Ti₂LiNaO₄ [C2/m, no. 12], +1% (001) biaxial strain | DFT-LDA | density of states N(E) averaged over approximately EF ± 0.2 eV: 0.447 states/eV per atom
CdZnSeTe [Pmm2, no. 25], uniaxial strain ε = -2% along [010] | PBE+D3(BJ) | mh* (harmonic average over directions): 0.177 mₑ
KNa2SbCl6 [P4/m] | DFT (PBE) | lowest ω_opt(Γ) (< 0 if imaginary): -117.4 cm-1
Ga₂Sb₂Se₃Te₃ [Cm, no. 8] | DFT-LDA | volume: 26.7 Å3/atom
K2NiGeO4 [Pc] | PBE+U | volume: 15.9 Å3/atom
HfFe₂SrO₆ [R3, no. 146], +3% (0001) biaxial strain | MACE-MPA-0 (machine-learned potential) | volume: 12.7 Å3/atom
Al₄GaAs₅ [I4̄, no. 82] | AM05 (remark: doubtful: it includes the strain energy of another functional's geometry) | formation energy: -0.41 eV atom⁻¹
AlGa₃As₄ [P4̄m2, no. 115], -1% (001) biaxial strain | DFT (PBE) | volume: 23.4 Å3/atom
AlGa [Pm3̄m, no. 221] | SevenNet-0 (machine-learned potential) | total energy with respect to the Cm structure: 37.80 meV/atom
TiZrSr₂O₆ [P4/mmm, no. 123] | r2SCAN meta-GGA (remark: doubtful) | electron effective mass: 0.74 mₑ
GeSi₅N₈ [I4̄, no. 82] | DFT (PBE) (remark: without LO-TO splitting) | top zone-centre optical mode: 920 cm-1
MnCdTe₂ [P4/mmm, no. 123] | DFT (PBEsol) (remark: not the ground state) | density of states N(E) averaged over approximately EF ± 0.2 eV: 0.339 states/eV per atom | ⟨vF⟩: 5.777 10⁵ m/s | spin polarisation near the Fermi level: 25.97 % | maximum site-projected spin moment: 4.224 μ_B | total energy with respect to the Pmn21 structure: 64.59 meV/atom
NiPS₃, freestanding sheet | DFT (PBEsol) (remark: not the ground state) | maximum site-projected spin moment: 1.096 μ_B
hexagonal close-packed Re, uniaxial strain ε = -1.6% along [11̄00] | DFT (PBE) | average lateral strain: 0.462 %
AlGa₂PAs₂ [Cm, no. 8], +1% (001) biaxial strain | HSE06@PBE | theoretical E_gap: 1.98 eV
SnSi₄C₅ [Cm, no. 8], uniaxial strain ε = -0.5% along [010] | GFN1-xTB (tight binding) | theoretical direct band gap: 2.022 eV
Hf₂TaC₃ [Immm, no. 71] | PET-MAD-S 1.6 (machine-learned potential) | lowest ω_opt(Γ) (< 0 if imaginary): 110.2 cm-1
LuTaO4 [P-4m2] | GW (G0W0@PBE) (remark: doubtful) | theoretical direct band gap: 2.422 eV
Al₂In₃PSb₄ [R3m, no. 160] | MACE-MPA-0 (machine-learned potential) | bulk modulus: 47 GPa
HfSe₂ [P2₁/c, no. 14], -2% (100) biaxial strain | HSE06@PBE | theoretical direct band gap: 1.696 eV [measured: unstrained HfSe2 (1T, P-3m1): smallest direct gap 2.02 eV (reflectivity)]
IrTaO₄ [P2₁/c, no. 14] | HSE06@PBE | theoretical E_gap: 1.71 eV
Cd₂SSe [P3m1, no. 156] | DFT (PBE) | bulk modulus: 49 GPa
GaSe, freestanding sheet | DFT (PBEsol) | valence band maximum below the vacuum level: 5.88 eV
Ga3AlSb4 [R3m] | DFT (PBEsol) | lattice parameter a: 4.335 angstrom | lattice parameter c: 42.43 angstrom | density ρ: 5.216 g cm⁻³ | mean nearest-neighbour distance: 2.650 angstrom
rhombohedral TiCdO₃ | MACE-MPA-0 (machine-learned potential) | volume: 12.2 Å3/atom [measured: volume 11.85 Å³/atom (diffraction)]
CuO [P4₂/mmc, no. 131], +1.5% biaxial (001) strain at constant perpendicular cell length | DFT-LDA | density of states N(E) averaged over approximately EF ± 0.2 eV: 0.554 states/eV per atom | ⟨vF⟩: 3.000 10⁵ m/s | strain energy per atom: 4.276 meV/atom | average in-plane normal stress (+ tensile, − compressive): 4.795 GPa
SnO₂ [P6₂22, no. 180] | DFT (PBE) | volume: 23.3 Å3/atom [measured: SnO2 (P42/mnm): volume 11.97 Å³/atom (diffraction)]
MoTiN₂ [P6̄, no. 174] | PET-OMat-S (machine-learned potential) | G_Hill: 132.1 GPa | polycrystalline Young's modulus (Hill): 340.2 GPa | elastic tensor component C11: 432.5 GPa | elastic tensor component C12: 211.9 GPa | elastic tensor component C13: 141.1 GPa | elastic tensor component C33: 549.0 GPa
Mg3ZnO4 [Pm-3m] | rigid-ion Morse (force field) | G_Hill: 103.5 GPa | polycrystalline Young's modulus (Hill): 258.8 GPa | elastic tensor component C11: 299.8 GPa | elastic tensor component C12: 109.4 GPa | elastic tensor component C44: 109.4 GPa
Cd₇MgO₈ [P3m1, no. 156] | HSE03 | theoretical E_gap: 0.89 eV
Zn₂Hg₂MgS₅ [Imm2, no. 44] | DFT (PBEsol) | electron effective mass: 0.13 mₑ
BiSnSbTe₄, freestanding sheet | BLYP | electron effective mass: 0.11 mₑ